First-principles data

Compound, Symmetry, System, Theory, Result, experiment
defect chalcopyrite zinc selenogallate, -, -, PET-OMat-S (machine-learned potential), V/N 25.1 Å³ per atom, -
RuCoVSi6, I4mm, -, MACE-MPA-0 (machine-learned potential), Voigt–Reuss–Hill shear modulus 63.79 GPa; E_Hill 167.4 GPa; elastic constant C11 173.4 GPa; elastic constant C12 122.9 GPa; elastic constant C13 129.3 GPa; elastic constant C33 253.9 GPa, -
NiFe, Cm, under biaxial strain of +1% in the (001) plane, MEAM (force field), V/N 11.6 Å³ per atom, unstrained NiFe (P4/mmm): volume 11.49 Å³/atom (diffraction)
ordered CdSe0.75S0.25, P-43m, -, GGA-PBE, lattice parameter a 6.134 Å; theoretical density 5.171 g cm⁻³; mean nearest-neighbour distance 2.624 Å; d_min(Se–first shell) 2.678 Å; longest center-to-vertex distance in the Se coordination polyhedron 2.678 Å, -